Simulation summary

Q: What does PBEsol give for a freestanding sheet of HfTaSe2Te2 (+4% uniaxial strain along the shortest lattice vector) (remark: doubtful)?
A: The workfunction is 4.46 eV.

In the lab, Lu2O3 (I213) shows a volume of 13.94 Å³/atom (diffraction).
Task: estimate the LAK result for A-type Lu2O3 (space group P-3m1).
Answer: volume 12.7 Å³ per atom

Q: What does MACE-MPA-0 (machine-learned potential) give for ordered Cd0.5Hg0.5Se (space group P-4m2, no. 115)?
A: The wavenumber of the lowest-lying optical phonon at the Brillouin zone centre (negative if imaginary) is 25.83 cm⁻¹.

Task: estimate the PBEsol result for Se (selenium) (space group Pm-3m, no. 221) ((001) biaxial strain, ε∥ = +3.6%, ε⊥ = 0).
Answer: average DOS within approximately ±0.2 eV of the Fermi level 0.527 states/eV per atom and mean in-plane stress σ∥ (positive = tensile) 5.730 GPa

Task: estimate the PBE result for ordered Sn0.2Ge0.6Si0.2 (space group R3m, no. 160).
Answer: average DOS within approximately ±0.2 eV of the Fermi level 0.052 states/eV per atom

Measurements on unstrained WSi2 (CrSi2 type (C40), P6222) find a density of 10.12 g/cm³ (X-ray density). Measurements on unstrained WSi2 (CrSi2 type, hexagonal, P6222) find a = 4.614, c = 6.414 Å (300 K).
Q: What does PBE give for hexagonal tungsten disilicide ((0001) biaxial strain, ε = -2.4%)?
A: The lattice constant a is 4.501 angstrom, the lattice parameter c is 6.763 angstrom, the calculated density is 10.07 g/cm3, the average nearest-neighbor distance ⟨dNN⟩ is 2.566 angstrom, the shortest W nearest-neighbour distance is 2.588 angstrom and the longest W bond length in the first coordination shell is 2.620 angstrom.

Task: estimate the r2SCAN result for ThOs2B2 (space group Fddd, no. 70) ((010) biaxial strain, ε = +1%) (remark: without LO-TO splitting).
Answer: ω_max(Γ) 778 cm⁻¹

Q: What does revPBE give for Cu (copper) (space group Fm-3m, no. 225) ((001) biaxial strain, ε = +1%) (remark: doubtful: the differences between the cells may be largely numerical noise or rounding)?
A: The average DOS within approximately ±0.2 eV of the Fermi level is 0.295 states/eV per atom.

Q: What does r2SCAN give for Ba3HfSn2O9 (space group P4/mmm)?
A: The hole effective mass (harmonic mean over directions) is 1.808 m_0.

Task: estimate the PBEsol result for BiScAl2O6 (space group I-42m, no. 121) (under an applied pressure of 8 GPa).
Answer: dilatation ΔV/V -3.564 %

Task: estimate the PBEsol result for BaSe3 (barium triselenide) (space group P-42_1m, no. 113) (uniaxial strain ∥ [100]: -3%) (remark: doubtful).
Answer: ε(0) 16.2

Task: estimate the PET-OMat-S (machine-learned potential) result for RhCo (space group Pm-3m, no. 221) (remark: without LO-TO splitting).
Answer: ω_max(Γ) 185 cm⁻¹